DFT results

GGA-PBEsol run on HfTi3Si4 (Pm), -1% biaxial strain in the (001) plane finished: cell volume per atom = 15.0 Å3/atom
GGA-PBEsol run on C3 N1 Nb4 (#221), on the lattice of V4C3N finished: average distance from each atom to its closest neighbor = 2.054 Å, mean distance between the niobium site and the 6 closest atoms = 2.054 Å
GGA-PBE run on Cu2 Ga1 Ir1 (#225), at 5 GPa finished: N(E) within ~0.2 eV of EF = 0.438 states/eV per atom, mean Fermi velocity ⟨vF⟩ = 6.940 10⁵ m/s
r²SCAN run on Hf1 Si4 Ti1 V2 (#6) finished: E_form = -0.56 eV/atom
GGA-PBE run on Cd1 Mn1 O4 Zn2 (#6) finished: E_form = -1.29 eV/atom
EAM (force field) run on Mo3 Ni1 (#10) (remark: without LO-TO splitting) finished: maximum zone-center phonon frequency (no LO-TO splitting) = 274 cm⁻¹
r²SCAN run on thortveitite-type indium digermanate, +2.4% uniaxial strain along [001] finished: cell volume per atom = 13.1 Å3/atom; vs experiment: unstrained In2Ge2O7 (C2/m): volume 12.73 Å³/atom (300 K, diffraction)
WC run on Al5 Co3 (#229) (remark: doubtful: it includes the strain energy of another functional's geometry) finished: E_form = -0.35 eV/atom
r²SCAN run on Fe3 Mn2 O18 V4 (#2) finished: net magnetic moment μ = 0.07 Bohr magnetons per atom
GGA-PBEsol run on Ge1 Si3 (#31), +0.75% biaxial strain in the (001) plane finished: calculated direct band gap = 0.410 eV
GGA-PBE run on BaSe (Fm-3m), on the lattice of BaTe finished: total (electronic + ionic) dielectric constant = 29.4
RPBE run on C3Si (P-4m2) finished: calculated direct band gap = 1.795 eV
MACE-MPA-0+D3(BJ) (machine-learned potential) run on Al2 Mg1 S2 Se2 (#166), -2.4% biaxial strain in the (0001) plane (remark: without LO-TO splitting) finished: maximum zone-center phonon frequency (no LO-TO splitting) = 575 cm⁻¹
LDA run on rock-salt SnSe (Fm-3m), -1.5% uniaxial strain along [001] finished: cell volume per atom = 26.0 Å3/atom; vs experiment: unstrained SnSe (Fm-3m): volume 27.27 Å³/atom (diffraction)
LDA run on Cd6 Se5 Te1 (#8) finished: lattice parameter a = 22.35 Å, unit cell dimension b = 4.310 Å, lattice constant c = 7.039 Å, crystallographic density Dx = 5.863 g/cc, average distance from each atom to its closest neighbor = 2.620 Å, β angle of the conventional unit cell = 90.03 °
GGA-PBEsol run on S2 Se1 Te1 Zn4 (#25), -2% biaxial strain in the (010) plane (remark: doubtful) finished: orientationally averaged electronic relative permittivity εr,∞ = 7.336, long-wavelength index of refraction (isotropic average) = 2.708